DFT results

GAM predicts that TiCu3Al2 (space group P63/mmc) has a mean atomic volume of 14.0 Å3/atom.
PET-MAD-S 1.6 (machine-learned potential) gives Nb$_2$W$_2$CN$_2$ (space group C2) (atomic ordering with C2 symmetry) a mean atomic volume of 11.6 Å3/atom.
In the lab, unstrained NaSbO3 (R-3) shows a volume of 12.92 Å³/atom (diffraction). SevenNet-l3i5 (machine-learned potential) predicts that NaSbO3 (space group Cmcm) (-1% uniaxial strain along [010]) has a mean atomic volume of 11.8 Å3/atom.
MACE-MPA-0 (machine-learned potential) gives 2H-YCuO$_2$ a mean atomic volume of 15.9 Å3/atom.
In experiments on KInSe2 (C2/c), the volume is 31.17 Å³/atom (diffraction). GGA-PBEsol predicts that KInSe2 (space group I-42d) has a mean atomic volume of 31.7 Å3/atom.
SevenNet-0 (machine-learned potential) predicts that ZnY$_2$GeN$_4$ (space group I$\bar{4}$2m) has a mean atomic volume of 15.3 Å3/atom.
r²SCAN gives PbSi$_6$CGe$_6$ (space group Cm) a mean atomic volume of 20.4 Å3/atom.
HSE06+D3(BJ) gives SiAs (space group R3m) a mean atomic volume of 21.4 Å3/atom.
CHGNet 0.3.0 (machine-learned potential) gives high-temperature barium metasilicate (pressure: 6 GPa) a mean atomic volume of 15.2 Å3/atom.
N12 gives PdNiCuSb (space group Pmmm) a mean atomic volume of 14.2 Å3/atom.
SevenNet-0 (machine-learned potential) gives RhNiCu$_3$Al$_5$ (space group P4mm) (+1% isotropic strain within the (100) plane) a mean atomic volume of 13.2 Å3/atom.
GGA-PBEsol gives Pb$_5$Sn$_2$Se$_2$Te$_5$ (space group R3m) (pressure: 3 GPa) a mean atomic volume of 29.6 Å3/atom.
r²SCAN gives Ti2TaNbCu2Al10 (space group I4/mmm) a mean atomic volume of 15.5 Å3/atom.
rev-vdW-DF2 predicts that ZrPtS4 (space group P2/m) (-1% biaxial strain in the (100) plane) has a mean atomic volume of 20.1 Å3/atom.
rMS-RPBEl gives Mg$_4$SnSiO$_8$ (space group P3m1) a mean atomic volume of 11.7 Å3/atom.
r²SCAN predicts that Rb$_2$PdNiH$_6$ (space group P$\bar{3}$m1) has a mean atomic volume of 15.0 Å3/atom.
PET-MAD-S 1.6 (machine-learned potential) predicts that rhenium triboride (space group R$\bar{3}$m) (+1.5% isotropic strain within the (0001) plane) has a mean atomic volume of 9.1 Å3/atom.
PET-OMat-S+D3(BJ) (machine-learned potential) gives Na$_4$Y$_2$ScInS$_8$ (space group C2/m) (+2% isotropic strain within the (100) plane) a mean atomic volume of 21.6 Å3/atom.
GGA-PBEsol predicts that Rh4P4Se3S (space group R3) has a mean atomic volume of 15.8 Å3/atom.
In the lab, CO2 (Pa-3) shows a volume of 14.82 Å³/atom (150 K, diffraction). DFT-LDA gives CO2 (space group Pa-3) a mean atomic volume of 12.4 Å3/atom.
TM gives ZrRuMnAl (space group F-43m) a mean atomic volume of 14.9 Å3/atom.
SevenNet-0 (machine-learned potential) gives Sr$_2$ZrHfO$_6$ (space group P2$_1$/c) a mean atomic volume of 14.1 Å3/atom.
BEEF-vdW gives TiPtS$_2$Se$_2$ (space group P$\bar{3}$m1) (-0.75% isotropic strain within the (11$\bar{2}$0) plane) a mean atomic volume of 22.9 Å3/atom.
HSE predicts that Ag$_3$Pd$_2$Sn (space group C2) (pressure: 7.5 GPa) has a mean atomic volume of 16.3 Å3/atom.